Calculated properties

hexagonal LaPoF in P63/mmc
functional: r²SCAN
lattice thermal conductivity along a at 300 K by the Boltzmann equation in r2SCAN: 2.91 W/(m K)
lattice thermal conductivity along b at 300 K by the Boltzmann equation in r2SCAN: 2.91 W/(m K)
lattice thermal conductivity along c at 300 K by the Boltzmann equation in r2SCAN: 3.34 W/(m K)
free path beyond which half of the heat is carried at 300 K by the Boltzmann equation in r2SCAN: 15.4 nm
mean lattice thermal conductivity with one isotope of each element at 300 K by the Boltzmann equation in r2SCAN: 3.05 W/(m K)
share of the heat-carrying phonons' scattering that is by four-phonon collisions at 300 K by the Boltzmann equation in r2SCAN: 10.9 %

orthorhombic TiS2 (titanium sulfide) in Pnma
functional: r²SCAN
lattice thermal conductivity along a at 300 K by the Boltzmann equation in r2SCAN: 5.38 W/(m K)
lattice thermal conductivity along b at 300 K by the Boltzmann equation in r2SCAN: 3.71 W/(m K)
lattice thermal conductivity along c at 300 K by the Boltzmann equation in r2SCAN: 2.13 W/(m K)
free path beyond which half of the heat is carried at 300 K by the Boltzmann equation in r2SCAN: 7.8 nm
mean lattice thermal conductivity with one isotope of each element at 300 K by the Boltzmann equation in r2SCAN: 3.76 W/(m K)
share of the heat-carrying phonons' scattering that is by four-phonon collisions at 300 K by the Boltzmann equation in r2SCAN: 12.0 %
experiment: TiS2 (P-3m1): thermal conductivity = 6.35 W/(m K) (single crystal, in the basal plane, 300 K, less the electrons' part), thermal conductivity = 4.2 W/(m K) (single crystal, along c, 300 K, lattice part, near-stoichiometric)

tetragonal BaHfN2 (barium hafnium nitride) in P4/nmm
functional: r²SCAN
lattice thermal conductivity along a at 300 K by the Boltzmann equation in r2SCAN: 7.56 W/(m K)
lattice thermal conductivity along b at 300 K by the Boltzmann equation in r2SCAN: 7.56 W/(m K)
lattice thermal conductivity along c at 300 K by the Boltzmann equation in r2SCAN: 4.21 W/(m K)
free path beyond which half of the heat is carried at 300 K by the Boltzmann equation in r2SCAN: 14.0 nm
mean lattice thermal conductivity with one isotope of each element at 300 K by the Boltzmann equation in r2SCAN: 6.48 W/(m K)
share of the heat-carrying phonons' scattering that is by four-phonon collisions at 300 K by the Boltzmann equation in r2SCAN: 10.9 %

wurtzite ZnO in P63mc
functional: r²SCAN
lattice thermal conductivity along a at 300 K by the Boltzmann equation in r2SCAN: 46.57 W/(m K)
lattice thermal conductivity along b at 300 K by the Boltzmann equation in r2SCAN: 46.57 W/(m K)
lattice thermal conductivity along c at 300 K by the Boltzmann equation in r2SCAN: 53.28 W/(m K)
free path beyond which half of the heat is carried at 300 K by the Boltzmann equation in r2SCAN: 120.3 nm
mean lattice thermal conductivity with one isotope of each element at 300 K by the Boltzmann equation in r2SCAN: 54.10 W/(m K)
share of the heat-carrying phonons' scattering that is by four-phonon collisions at 300 K by the Boltzmann equation in r2SCAN: 14.2 %
experiment: thermal conductivity = 60 W/(m K) (wurtzite, in the basal plane), thermal conductivity = 54 W/(m K) (single crystal, along c, 300 K)

ZnSe in P6222
functional: r2SCAN+rVV10
lattice thermal conductivity along a at 300 K by the Boltzmann equation in r2SCAN: 5.63 W/(m K)
lattice thermal conductivity along b at 300 K by the Boltzmann equation in r2SCAN: 5.63 W/(m K)
lattice thermal conductivity along c at 300 K by the Boltzmann equation in r2SCAN: 5.93 W/(m K)
free path beyond which half of the heat is carried at 300 K by the Boltzmann equation in r2SCAN: 74.3 nm
mean lattice thermal conductivity with one isotope of each element at 300 K by the Boltzmann equation in r2SCAN: 5.83 W/(m K)
share of the heat-carrying phonons' scattering that is by four-phonon collisions at 300 K by the Boltzmann equation in r2SCAN: 9.2 %
experiment: ZnSe (F-43m): thermal conductivity = 17.31 W/(m K) (295 K, photopyroelectric diffusivity and effusivity); ZnSe (sphalerite, F-43m): thermal conductivity = 19 W/(m K)

orthorhombic Y2GaS (yttrium gallium sulfide) in Cmcm
functional: r2SCAN+rVV10
remark: without scattering by electrons; metallic, and in good metals electrons carry most of the heat; the lattice part leaves out scattering by electrons, so may be too high
lattice thermal conductivity along a at 300 K by the Boltzmann equation in r2SCAN: 13.49 W/(m K)
lattice thermal conductivity along b at 300 K by the Boltzmann equation in r2SCAN: 6.67 W/(m K)
lattice thermal conductivity along c at 300 K by the Boltzmann equation in r2SCAN: 16.52 W/(m K)
mean lattice thermal conductivity with one isotope of each element at 300 K by the Boltzmann equation in r2SCAN: 12.43 W/(m K)
lattice thermal conductivity in its best direction at 300 K by the Boltzmann equation in r2SCAN: 16.52 W/(m K)

Y2CuSe in Cmcm
functional: r2SCAN+rVV10
remark: without scattering by electrons; metallic, and in good metals electrons carry most of the heat; the lattice part leaves out scattering by electrons, so may be too high
lattice thermal conductivity along a at 300 K by the Boltzmann equation in r2SCAN: 8.50 W/(m K)
lattice thermal conductivity along b at 300 K by the Boltzmann equation in r2SCAN: 2.25 W/(m K)
lattice thermal conductivity along c at 300 K by the Boltzmann equation in r2SCAN: 8.51 W/(m K)
mean lattice thermal conductivity with one isotope of each element at 300 K by the Boltzmann equation in r2SCAN: 6.60 W/(m K)
lattice thermal conductivity in its best direction at 300 K by the Boltzmann equation in r2SCAN: 8.51 W/(m K)

defect chalcopyrite ZnGa2Te4
functional: r2SCAN+rVV10
lattice thermal conductivity along a at 300 K by the Boltzmann equation in r2SCAN: 5.39 W/(m K)
lattice thermal conductivity along b at 300 K by the Boltzmann equation in r2SCAN: 5.39 W/(m K)
lattice thermal conductivity along c at 300 K by the Boltzmann equation in r2SCAN: 5.97 W/(m K)
free path beyond which half of the heat is carried at 300 K by the Boltzmann equation in r2SCAN: 89.5 nm
mean lattice thermal conductivity with one isotope of each element at 300 K by the Boltzmann equation in r2SCAN: 5.72 W/(m K)
share of the heat-carrying phonons' scattering that is by four-phonon collisions at 300 K by the Boltzmann equation in r2SCAN: 7.9 %

MgBeSi2As4 in I-4
functional: r²SCAN
lattice thermal conductivity along a at 300 K by the Boltzmann equation in r2SCAN: 30.67 W/(m K)
lattice thermal conductivity along b at 300 K by the Boltzmann equation in r2SCAN: 30.67 W/(m K)
lattice thermal conductivity along c at 300 K by the Boltzmann equation in r2SCAN: 30.51 W/(m K)
free path beyond which half of the heat is carried at 300 K by the Boltzmann equation in r2SCAN: 202.2 nm
mean lattice thermal conductivity with one isotope of each element at 300 K by the Boltzmann equation in r2SCAN: 30.92 W/(m K)
share of the heat-carrying phonons' scattering that is by four-phonon collisions at 300 K by the Boltzmann equation in r2SCAN: 9.8 %

zinc-blende BeSe in F-43m
functional: r²SCAN
lattice thermal conductivity along a at 300 K by the Boltzmann equation in r2SCAN: 100.19 W/(m K)
lattice thermal conductivity along b at 300 K by the Boltzmann equation in r2SCAN: 100.19 W/(m K)
lattice thermal conductivity along c at 300 K by the Boltzmann equation in r2SCAN: 100.19 W/(m K)
free path beyond which half of the heat is carried at 300 K by the Boltzmann equation in r2SCAN: 124.2 nm
mean lattice thermal conductivity with one isotope of each element at 300 K by the Boltzmann equation in r2SCAN: 239.99 W/(m K)
share of the heat-carrying phonons' scattering that is by four-phonon collisions at 300 K by the Boltzmann equation in r2SCAN: 7.8 %

monoclinic MgP4 (magnesium phosphide) in P21/c
functional: r2SCAN+rVV10
lattice thermal conductivity along a at 300 K by the Boltzmann equation in r2SCAN: 7.45 W/(m K)
lattice thermal conductivity along b at 300 K by the Boltzmann equation in r2SCAN: 8.65 W/(m K)
lattice thermal conductivity along c at 300 K by the Boltzmann equation in r2SCAN: 9.73 W/(m K)
free path beyond which half of the heat is carried at 300 K by the Boltzmann equation in r2SCAN: 48.5 nm
mean lattice thermal conductivity with one isotope of each element at 300 K by the Boltzmann equation in r2SCAN: 8.56 W/(m K)
share of the heat-carrying phonons' scattering that is by four-phonon collisions at 300 K by the Boltzmann equation in r2SCAN: 9.0 %

monoclinic YMoN3 (yttrium molybdenum nitride) in C2/c
functional: r²SCAN
lattice thermal conductivity along a at 300 K by the Boltzmann equation in r2SCAN: 5.19 W/(m K)
lattice thermal conductivity along b at 300 K by the Boltzmann equation in r2SCAN: 4.20 W/(m K)
lattice thermal conductivity along c at 300 K by the Boltzmann equation in r2SCAN: 8.26 W/(m K)
free path beyond which half of the heat is carried at 300 K by the Boltzmann equation in r2SCAN: 28.7 nm
mean lattice thermal conductivity with one isotope of each element at 300 K by the Boltzmann equation in r2SCAN: 6.03 W/(m K)
share of the heat-carrying phonons' scattering that is by four-phonon collisions at 300 K by the Boltzmann equation in r2SCAN: 5.0 %

T2-MgAl2C2 in P-3m1
functional: r²SCAN
lattice thermal conductivity along a at 300 K by the Boltzmann equation in r2SCAN: 21.95 W/(m K)
lattice thermal conductivity along b at 300 K by the Boltzmann equation in r2SCAN: 21.95 W/(m K)
lattice thermal conductivity along c at 300 K by the Boltzmann equation in r2SCAN: 14.36 W/(m K)
free path beyond which half of the heat is carried at 300 K by the Boltzmann equation in r2SCAN: 28.5 nm
mean lattice thermal conductivity with one isotope of each element at 300 K by the Boltzmann equation in r2SCAN: 19.90 W/(m K)
share of the heat-carrying phonons' scattering that is by four-phonon collisions at 300 K by the Boltzmann equation in r2SCAN: 7.9 %

10H-ZnS
functional: r²SCAN
lattice thermal conductivity along a at 300 K by the Boltzmann equation in r2SCAN: 30.19 W/(m K)
lattice thermal conductivity along b at 300 K by the Boltzmann equation in r2SCAN: 30.19 W/(m K)
lattice thermal conductivity along c at 300 K by the Boltzmann equation in r2SCAN: 22.91 W/(m K)
free path beyond which half of the heat is carried at 300 K by the Boltzmann equation in r2SCAN: 321.3 nm
mean lattice thermal conductivity with one isotope of each element at 300 K by the Boltzmann equation in r2SCAN: 30.40 W/(m K)
share of the heat-carrying phonons' scattering that is by four-phonon collisions at 300 K by the Boltzmann equation in r2SCAN: 17.7 %
experiment: ZnS (cubic, F-43m): thermal conductivity = 26.6 W/(m K) (single crystal, 298 K); ZnS (wurtzite, P63mc): thermal conductivity = 27 W/(m K) (in the basal plane)

trigonal ordered MoTe0.5S1.5 in P3m1
functional: r2SCAN+rVV10
lattice thermal conductivity along a at 300 K by the Boltzmann equation in r2SCAN: 58.60 W/(m K)
lattice thermal conductivity along b at 300 K by the Boltzmann equation in r2SCAN: 58.60 W/(m K)
lattice thermal conductivity along c at 300 K by the Boltzmann equation in r2SCAN: 1.27 W/(m K)
free path beyond which half of the heat is carried at 300 K by the Boltzmann equation in r2SCAN: 123.6 nm
mean lattice thermal conductivity with one isotope of each element at 300 K by the Boltzmann equation in r2SCAN: 45.05 W/(m K)
share of the heat-carrying phonons' scattering that is by four-phonon collisions at 300 K by the Boltzmann equation in r2SCAN: 2.2 %

triclinic CuZn3InS5 (copper zinc indium sulfide) in P1
functional: r²SCAN
lattice thermal conductivity along a at 300 K by the Boltzmann equation in r2SCAN: 12.93 W/(m K)
lattice thermal conductivity along b at 300 K by the Boltzmann equation in r2SCAN: 11.72 W/(m K)
lattice thermal conductivity along c at 300 K by the Boltzmann equation in r2SCAN: 11.21 W/(m K)
free path beyond which half of the heat is carried at 300 K by the Boltzmann equation in r2SCAN: 274.6 nm
mean lattice thermal conductivity with one isotope of each element at 300 K by the Boltzmann equation in r2SCAN: 12.08 W/(m K)
share of the heat-carrying phonons' scattering that is by four-phonon collisions at 300 K by the Boltzmann equation in r2SCAN: 15.7 %